DFT results

Q: What does r²SCAN+rVV10 give for CaSnTe2 [Pm]?
A: The net magnetization is 0.00 μ_B/atom.

Task: estimate the r²SCAN+rVV10 result for vacancy-ordered layered perovskite Bi2Cs3Br9 (remark: without LO-TO splitting).
Answer: highest optical phonon frequency at Γ 195 cm-1
In the lab, it shows a highest zone-centre phonon of 190 cm⁻¹ (vacancy-ordered layered perovskite, 300 K, Raman spectroscopy).